{"compound": "K2PtC2", "space_group": "P-3m1", "method": "r²SCAN", "cell volume per atom [Å³/atom]": 23.7}
{"compound": "Mg3Ti4ReN8", "space_group": "R-3m", "method": "r²SCAN", "cell volume per atom [Å³/atom]": 9.6}
{"compound": "Na2Si5O11", "space_group": "Cmc21", "method": "r²SCAN", "cell volume per atom [Å³/atom]": 14.1}
{"compound": "Ca3In2Si3O12", "space_group": "Ia-3d", "method": "r²SCAN", "cell volume per atom [Å³/atom]": 11.7, "measured": "volume 11.74 Å³/atom (diffraction)"}